NaLaTi2O6 (R32) by G0W0 with spin-orbit coupling → calculated band gap 3.80 eV
KPb4As3O12 (P6_3, No. 173) by r2SCAN+rVV10 → shear modulus 28 GPa, Young's modulus 70 GPa
RuZn3 (I4/mmm), (114) surface by RPBE → adsorption energy of H by RPBE -0.49 eV, adsorption energy of S by RPBE -1.19 eV, adsorption energy of H less that of S by RPBE 0.70 eV
Ba2CaZn2 (I4/mmm), (001) surface by r2SCAN meta-GGA (remark: on (001), with the saddle 0.44 eV below the gas) → barrier to splitting gaseous N2 in r2SCAN 0.00 eV
InSbO2F4 (P2_1/c, No. 14) by HSE06 hybrid DFT → calculated least direct gap 3.59 eV, calculated band gap with spin-orbit coupling 3.57 eV
Ir2ReTa (Pmm2, No. 25) by r2SCAN meta-GGA → volume 15.0 Å³/atom
MgTaZn6 (Fm-3m), (111) surface by the study of adsorption in HSE06+D4 (starting from r2SCAN's structures) → adsorption energy of Cl by HSE06+D4 -2.26 eV, adsorption energy of OH by HSE06+D4 -1.75 eV, adsorption energy of Cl less that of OH by HSE06+D4 -0.51 eV
(111)-oriented Pa4Lu3LaO16 surface (P-4m2, No. 115) by r2SCAN meta-GGA → surface energy 1.09 J/m2
wurtzite BeSe (P63mc) by HSE06 hybrid DFT → complexity factor of the holes in HSE06 0.9, hole mass in HSE06, in the lightest direction 0.51 mₑ, hole mass in HSE06, in the heaviest direction 1.06 mₑ, least vertical distance from the holes' band to the next, near its edge, in HSE06 0.08 eV, assured complexity factor of the holes in HSE06 0.9, assured density-of-states mass of the holes in HSE06 0.57 mₑ
CaEr3Co7Si7 (P4/nmm) by r2SCAN meta-GGA → mean surface energy of the equilibrium shape 0.93 J/m², share of the equilibrium shape on its main form of face 72 %, flatness of the equilibrium shape 4.75, elongation of the equilibrium shape 1, sphericity of the equilibrium shape 0.62, formation energy of a 5 nm particle -0.561 eV per atom
Mg2BaSi2O7 (C2/c, No. 15) by HSE06 hybrid DFT → calculated least direct gap 6.57 eV
(100)-oriented AlTa3Si5 surface (C2, No. 5) by GGA-PBEsol → surface energy 2.47 J/m2
Tm13Te20 (P2/m) by r2SCAN meta-GGA → density 7.03 g/cm³, energy above competing phases 23 meV/atom, states at Fermi level 0.20 per eV per atom
(0001)-oriented nickelous hydroxide surface (P-3m1, No. 164) by r2SCAN+U+rVV10 → surface energy 0.35 J/m2
cubic titanium trialuminide by r2SCAN meta-GGA → bulk modulus 116 GPa; vs measured: TiAl3 (I4/mmm): bulk modulus 97 GPa (ultrasonic pulse echo)
Pr2OBr2 (P-4m2, No. 115) by HSE06 hybrid DFT (remark: 4f levels left out) → calculated least direct gap 1.63 eV, calculated band gap with spin-orbit coupling 0.74 eV
NaLa2SbO6 (P21/c), (112) surface by r2SCAN meta-GGA → surface energy 1.13 J/m2
(10-10)-oriented molybdic anhydride surface (P6_3/m, No. 176) by r2SCAN+U → surface energy 0.23 J/m2
(001)-oriented Al2CuAg4F12 surface (P-1, No. 2), slab: large by the study of adsorption in HSE06 (starting from r2SCAN+rVV10's structures) → adsorption energy of CO by HSE06 -0.57 eV
Ir5Sr3Te13 (C2/m, No. 12) by GGA-PBEsol → volume 27.8 Å³/atom
W3CoGa2C (Fd-3m) by GGA-PBEsol → shear modulus 134 GPa, Young's modulus 347 GPa
rhombohedral BiAlO3 (R3c) by DD-r2SCANH with spin-orbit coupling → excess of the least direct gap over the band gap by DD-r2SCANH 0.02 eV
La4Y2O9 (C2/m), (20-1) surface by G0W0@r2SCAN, with the vacuum from r2SCAN → ionisation energy by G0W0 at the most stable face 7.06 eV
aluminium monotelluride (P6_3/mmc, No. 194) by HSE06+D3 → net moment 0.00 μB/atom